DFT results

monoclinic Ge<sub>3</sub>Si<sub>2</sub> in Cm by PET-OMat-S (machine-learned potential) => enthalpy of formation 0.02 eV per atom
monoclinic AlSc<sub>4</sub>YN<sub>6</sub> in Pm by mBJ => electron effective mass m* 0.35 mₑ
tetragonal Pb<sub>2</sub>SSe in P4mm, In replacing Pb (next to 2 S and 4 Se), 1 of 16 replaced by DFT (LDA) => computed energy gap between occupied and unoccupied states 0.000 eV
zinc-blende ZnS (110) surface in F-43m, 9.5 Å thick film by PBE0@PBE => VBM depth below vacuum 7.23 eV; vs measured: ionisation energy 7.5 eV ((110) face, photoemission)
monoclinic BaPCl in Cc by PBE+SOC => hole effective mass (harmonic mean over directions) 1.133 mₑ
monoclinic Pb<sub>4</sub>SO<sub>3</sub> in Pm by DFT (LDA) (remark: doubtful: it includes the strain energy of another functional's geometry) => formation energy referenced to the Pbcm phases of PbO and PbS 161.8 meV per atom
monoclinic Ni<sub>3</sub>Pt<sub>2</sub>PdCo<sub>3</sub>Fe<sub>3</sub> in Pm by DFT-r2SCAN (remark: doubtful: it includes the strain energy of another functional's geometry) => formation energy referenced to the Pm phases of FeCoPtNi and FeCoPdNi 0.818 meV per atom
rhombohedral AuNi in R-3m by DFT-PBE (remark: doubtful) => D(E) averaged from about 0.4 eV below to about 0.4 eV above E<sub>F</sub> 1.136 states/eV per atom, spin polarization near the Fermi level -51.48 %
cubic Na<sub>3</sub>PS<sub>4</sub> (001) surface, 6.9 Å thick film by PET-OMat-S+D3(BJ) (machine-learned potential) => γ<sub>surf</sub> 0.47 J m-2
orthorhombic Ga<sub>3</sub>In<sub>2</sub>N<sub>2</sub>As<sub>3</sub> (100) surface in Imm2, 3.9 Å thick film by DFT (LDA) => computed energy band gap 0.00 eV
tetragonal TiZr<sub>2</sub>HfO<sub>8</sub> in I-4, neutral Zr vacancy (4-fold site), 24-atom cell, chemical potentials of the pure elements by MACE-MPA-0 (machine-learned potential) => defect formation enthalpy ΔH<sub>f</sub> 13.86 eV
orthorhombic Ni<sub>2</sub>CoFe (110) surface in Pmmm, 4.0 Å thick film by DFT (LDA) => work function φ 5.11 eV
CaFCl in P3m1, sheet, 1 layer by DFT (LDA) => computed smallest direct gap 3.388 eV
ZnSe (110) surface, 12.2 Å thick film by DFT-PBE => EA 4.05 eV; vs measured: electron affinity 4.12 eV ((110) face, photoemission ionisation energy minus band gap)
tetragonal Ni<sub>6</sub>PtFe in P4/mmm, Pd replacing Pt, 1 of 4 replaced by DFT-PBEsol => D(E) averaged from about 0.4 eV below to about 0.4 eV above E<sub>F</sub> 1.216 states/eV per atom, spin polarization near the Fermi level -47.28 %, net μ<sub>spin</sub> per cell 26.84 Bohr magnetons, largest on-site spin moment 2.808 Bohr magnetons
Bi5SbTe9, neutral Bi-on-Te antisite (site 7 of 9) in a sheet, 30-atom cell, from the pure elements by rev-vdW-DF2 (remark: doubtful: it includes the strain energy of another functional's geometry) => defect formation enthalpy ΔH<sub>f</sub> 1.11 eV
zinc-blende GaN in F-43m, (110) surface, 8.0 Å film by PBEsol+D3(BJ) => VBM depth below vacuum 5.83 eV; vs measured: GaN (P63mc): ionisation energy 7.5 eV (p-type; sum of electron affinity and band gap)
Na2CrO4 in Cmcm, N substituting for O (3-fold site), 12.5% N by DFT-PBEsol => net μ<sub>spin</sub> per cell 1 Bohr magnetons, largest on-site spin moment 0.462 Bohr magnetons
Li9BiSb2 in Immm by PET-OMAD-S+D3(BJ) (machine-learned potential) => compression modulus 37 GPa
monoclinic ReMo<sub>2</sub>WS<sub>8</sub> in Pm by PBE+D3(BJ) => a 6.258 Å, lattice constant b 3.134 Å, cell length c 10.90 Å, density 6.633 g/cm³, average nearest-neighbor distance 2.392 Å, interaxial angle β in the conventional cell 106.6 °
YCoGa5 in P4/mmm by DFT-PBE => a 4.230 Å, cell length c 6.835 Å; vs measured: a = 4.218, c = 6.805 Å (HoCoGa5 type)
TiSnSe<sub>4</sub>, In replacing Sn in a sheet, x_In = 16.7% by DFT (LDA) => work function φ 6.06 eV
monoclinic Pt<sub>2</sub>SnSSe<sub>5</sub> in Cm, 2D sheet, 2 monolayers by PBE+D3(BJ) => cleaving energy 0.52 J m-2
demicheleite-(Cl) (BiSCl), neutral S-on-Cl antisite defect, 24-atom cell, chemical potentials of the pure elements by PBE+D3(BJ) => defect formation enthalpy ΔH<sub>f</sub> 2.26 eV